Simulation summary

Crystal  Space group  Method  Volume per atom [Å³/atom]  experiment
GaI (gallium monoiodide)  Cmcm  HSE06+D3  29.4  -
Y-Zn compound YZn2  Imma  PBEsol  19.1  -
Bi2O3 (bismuth oxide)  I4/mmm  r²SCAN+rVV10  17.3  Bi2O3 (P-421c): volume 16.91 Å³/atom (diffraction)
sodium lead chloride (Na5Pb2Cl13)  P-1  r²SCAN+rVV10  26.8  -